| Formula | Space group | System | experiment | Method | Remark | Result |
|---|---|---|---|---|---|---|
| CrB-type GeY | - | - | - | DFT (LDA) | - | volume 21.4 Å³ per atom |
| cupric molybdate-III | P-1, No. 2 | - | - | DFT-PBEsol | not the ground state; doubtful | density of electronic states g(E) within roughly 0.4 eV on either side of the Fermi level 0.228 states/eV per atom; spin polarization near the Fermi level -15.15 %; maximum spin magnetic moment on a single atom 0.540 μB |
| Hf-Zr-Mn compound HfZr2Mn3 | P-3m1, No. 164 | no spin | - | MS0 | doubtful: the average over energy may be far from the value at the Fermi level itself, and can even change the other way | density of electronic states g(E) within roughly 0.4 eV on either side of the Fermi level 1.437 states/eV per atom |
| ZrS3 | P21/m | +4.5% shear strain between [001] and [010] | unstrained ZrS3 (P21/m): hole mass 0.87 m_e (along b, nano-ARPES) | r2SCAN+D3(BJ) | - | hole eff. mass (directional harmonic avg.) 0.794 m0; ΔE vs. the undeformed cell 2.673 meV per atom; stress in shear 0.891 GPa |
| NaZnI3 (sodium zinc iodide) | C2/m, No. 12 | - | - | GW (G0W0 from r2SCAN) | - | computed band gap 4.41 eV |
| ZnHg3Te4 | P-43m | - | - | DFT-PBEsol | - | polycrystalline P-wave velocity 2.950 km/s; transverse sound velocity vt of the polycrystalline aggregate 1.449 km/s; Debye temperature from elastic constants 151.5 K |
| Sr2LaTaO6 (strontium lanthanum tantalum oxide) | R-3, No. 148 | - | - | DD-r2SCANH | - | computed band gap 6.05 eV |
| SO2 (sulfurous anhydride) | P21, No. 4 | - | SO2 (phase not stated): density 1.9 g/cm³ | HSE06+D3 | - | cell parameter a 4.126 Å; unit-cell edge length b 4.447 Å; unit-cell edge length c 6.535 Å; mass per unit volume 1.812 g/cm3; average distance from each atom to its closest neighbor 1.423 Å; conventional-cell β 101.7 ° |
| Gd7Cu8Ge10 | Cmmm | - | - | PBE+U | - | ΔEf -0.60 eV per atom |
| AlAs2In4P3 | I-4m2, No. 119 | on the lattice of In4AlP3Sb2 | - | DFT-r2SCAN | - | incompressibility 42 GPa |
| Mg4GaSn5 | P4/mmm | +1% uniaxial strain along [110] | - | PET-OMAD-S (machine-learned potential) | - | volume 22.9 Å³ per atom |
| Br3ClGeRb2 | Immm, No. 71 | on the lattice of Cs2GeClBr3 | - | DFT-PBEsol | - | computed lowest direct band-gap energy E_dir 1.205 eV |
| Ga7AlTe2Se6 | P3m1 | at 4 GPa | - | r2SCAN+D3(BJ) | - | volume 23.5 Å³ per atom |
| LuZnPO | R-3m | -2.4% uniaxial strain along [0001] | - | DFT-HSE06 | - | computed lowest direct band-gap energy E_dir 2.085 eV; ΔE vs. the undeformed cell 5.185 meV per atom; axial stress under uniaxial loading (tensile positive) -4.238 GPa |
| HgS (mercury(II) sulfide) | P3m1, No. 156 | - | HgS (P3121): band gap 2.1 eV (red form) | B3PW91 | - | computed band gap 0.43 eV |
| Zr-Cd-Mg compound ZrCdMg2 | P4/mmm, No. 123 | - | - | DFT-HSE06 | - | elastic stiffness coefficient c13 45.61 GPa; elastic stiffness coefficient c33 95.18 GPa; elastic stiffness coefficient c44 54.44 GPa; Poisson's ratio (Hill) 0.321 |